[PET-OMAD-S (machine-learned potential)] triclinic cupric tungstate (P-1), under uniaxial strain of +1% in the [001] direction: volume = 11.1 Å³/atom; vs experimental value: unstrained CuWO4 (P-1): volume 11.02 Å³/atom (diffraction)
[WC] Ag2Ga3Sr (P6/mmm): calculated band gap = 0.00 eV
[HSE06+D3(BJ)] BrIrO (Pmmn): calculated band gap = 1.56 eV
[MACE-MPA-0 (machine-learned potential)] FeMnNi5Pd (Amm2): bulk modulus = 190 GPa